{"compound": "Sc2Zr2Se3S3", "space_group": "Pm", "method": "BEEF-vdW", "remark": "doubtful", "electronic DOS in a window of about ±0.2 eV centered on the Fermi energy [states/eV per atom]": 0.286}
{"compound": "Bi5As4Te", "space_group": "#71", "method": "DFT (r2SCAN)", "cell length a [Å]": 4.171, "unit-cell parameter b [Å]": 6.070, "length of lattice vector c [Å]": 22.41, "calculated density [g/cc]": 8.618, "mean nearest-neighbour distance [Å]": 2.937}
{"compound": "TiAl3-type TaPd3", "method": "hybrid DFT (HSE06)", "electronic DOS in a window of about ±0.2 eV centered on the Fermi energy [states/eV per atom]": 0.269, "Fermi velocity averaged over the Fermi surface [10⁵ m/s]": 6.895, "Hill shear modulus [GPa]": 95.40, "E_VRH [GPa]": 251.6, "elastic stiffness coefficient c11 [GPa]": 310.3, "elastic stiffness coefficient c12 [GPa]": 210.4}
{"compound": "epsilon-Ti2N", "space_group": "P42/mnm", "method": "rVV10", "volume [Å³/atom]": 13, "experimental value": "volume = 12.37 Å³/atom (diffraction)"}
{"compound": "Zn4O3Se", "space_group": "#121", "method": "DFT (PBEsol)", "volume [Å³/atom]": 14}
{"compound": "CoPt2Cu", "space_group": "#123", "method": "DFT (PBEsol)", "remark": "doubtful", "magnetocrystalline anisotropy energy (positive for an easy axis) [meV atom⁻¹]": 0.062, "volumetric magnetocrystalline anisotropy Kmc (positive for easy axis, negative for easy plane) [MJ/m³]": 0.753}
{"compound": "Tl2CdZnF6", "space_group": "Fm-3m", "method": "AM05", "Poisson's ratio (Hill)": 0.361, "isotropic aggregate VP [km/s]": 3.646, "speed of sound (shear waves, polycrystal) [km/s]": 1.700, "elastic-constant Debye temperature TD [K]": 227.8}
{"compound": "Ag3AlGa2S6", "space_group": "#157", "system": "P31m site ordering, fraction of unlike pairs = 67%", "method": "hybrid DFT (HSE06)", "onset energy of strong light absorption (abs. coeff. 10/μm) [eV]": 3.096, "reflectance at 589 nm [%]": 23.27, "n(589 nm)": 2.864, "optical extinction coefficient at a wavelength of 589 nm": 0.000, "n(193 nm)": 2.527, "optical extinction coefficient at a wavelength of 193 nm": 1.783}
{"compound": "Pb6Zn4Se2TeS7", "space_group": "#6", "method": "PET-OMat-S (machine-learned potential)", "remark": "without LO-TO splitting", "top zone-centre optical mode [cm⁻¹]": 322}
{"compound": "NaLuAg2Cl6", "space_group": "#146", "system": "external pressure of 6 GPa", "method": "hybrid DFT (HSE06)", "calculated band gap [eV]": 4.7}
{"compound": "Na2UO4", "space_group": "#65", "method": "hybrid DFT (HSE06)", "volume [Å³/atom]": 16, "experimental value": "Na2UO4 (Pccn): volume = 14.49 Å³/atom (diffraction)"}
{"compound": "Mo3S2Se2Te2", "space_group": "#156", "method": "r2SCAN+D3(BJ)", "ΔEf [eV per atom]": -0.6}
{"compound": "La2FeO4", "space_group": "#139", "method": "MS1", "remark": "doubtful: it includes the strain energy of another functional's geometry", "ΔEf [eV per atom]": -2.8}
{"compound": "CoGaAl2", "space_group": "#63", "method": "PET-OMat-S (machine-learned potential)", "volume [Å³/atom]": 14}
{"compound": "MnCo2Ga3", "space_group": "#123", "method": "MACE-MPA-0 (machine-learned potential)", "elastic stiffness coefficient c44 [GPa]": 91.10, "Poisson's ratio (Hill)": 0.298, "isotropic aggregate VP [km/s]": 4.972, "speed of sound (shear waves, polycrystal) [km/s]": 2.665, "elastic-constant Debye temperature TD [K]": 381.2}
{"compound": "Ni2In3", "space_group": "#164", "system": "under uniaxial strain of +1.5% in the [11-20] direction, other dimensions fixed", "method": "v2-sregTM", "electronic DOS in a window of about ±0.2 eV centered on the Fermi energy [states/eV per atom]": 0.349}
{"compound": "B2 CoGa", "space_group": "Pm-3m", "system": "+1.2% uniaxial strain along [001]", "method": "DFT-LDA", "volume [Å³/atom]": 11, "experimental value": "unstrained CoGa (Pm-3m): volume = 11.98 Å³/atom (diffraction)"}
{"compound": "CaPdAl2Ge", "space_group": "#107", "method": "SevenNet-0 (machine-learned potential)", "bulk modulus [GPa]": 71}
{"compound": "Sb2O3", "space_group": "#11", "system": "external pressure of 2 GPa", "method": "LDA (VWN)", "calculated minimum direct energy gap [eV]": 2.792, "experimental value": "Sb2O3 (Pccn): optical gap = 3.32 eV (taking the transition as direct, at an unstated temperature, by diffuse reflectance, on a powder)"}
{"compound": "LiCa2RuO6", "space_group": "#87", "system": "+1.6% strain applied along the [110] axis", "method": "DFT (PBEsol)", "calculated band gap [eV]": 0.0}
{"compound": "SrRu2O6", "space_group": "P-31m", "system": "-0.75% biaxial strain in the (11-20) plane", "method": "PET-OMAD-S+D3(BJ) (machine-learned potential)", "total energy per atom referenced to zero strain [meV atom⁻¹]": 0.539, "average in-plane stress (σxx + σyy)/2 (tensile > 0) [GPa]": -0.868}
{"compound": "Sn8GePb7", "space_group": "#81", "system": "biaxially strained by -2.4% in the (110) plane", "method": "DFT (r2SCAN)", "volume [Å³/atom]": 36}
{"compound": "C2H4N2S2", "space_group": "P21/c", "method": "HSE06+D3(BJ)", "calculated band gap [eV]": 3.2}
{"compound": "Au2InAsSe4", "space_group": "#82", "method": "DFT (PBEsol)", "volume [Å³/atom]": 27}
{"compound": "RhSn2", "space_group": "#64", "system": "-2% strain applied along the [100] axis", "method": "HSE12", "remark": "doubtful: the average over energy may be far from the value at the Fermi level itself, and can even change the other way", "electronic DOS in a window of about ±0.4 eV centered on the Fermi energy [states/eV per atom]": 0.272}
{"compound": "C6H8As2O4", "space_group": "#14", "method": "HSE06+D3(BJ)", "volume [Å³/atom]": 11}
{"compound": "BaCa2Zn11", "space_group": "#71", "system": "shear strain of +2.25% between the [001] and [100] directions", "method": "HISS", "electronic DOS in a window of about ±0.4 eV centered on the Fermi energy [states/eV per atom]": 0.269}
{"compound": "MnCoB2", "space_group": "#26", "method": "DFT (PBEsol)", "degree of spin polarisation around EF [%]": -40.26, "maximum local spin moment [μ_B]": 1.558}
{"compound": "La4PdO7", "space_group": "#12", "method": "DFT (PBEsol)", "volume [Å³/atom]": 15, "experimental value": "volume = 15.51 Å³/atom (diffraction)"}
{"compound": "Tl2MnSiTe4", "space_group": "#121", "method": "DFT (PBEsol)", "isotropic aggregate VP [km/s]": 2.517, "speed of sound (shear waves, polycrystal) [km/s]": 1.356, "elastic-constant Debye temperature TD [K]": 146.2}
{"compound": "Sn2SiGe5C2", "space_group": "Cm", "system": "-1% biaxial strain in the (001) plane", "method": "DFT (r2SCAN)", "volume [Å³/atom]": 19}
{"compound": "Pb5Se3Te2", "space_group": "#166", "method": "DFT (PBEsol)", "volume [Å³/atom]": 30}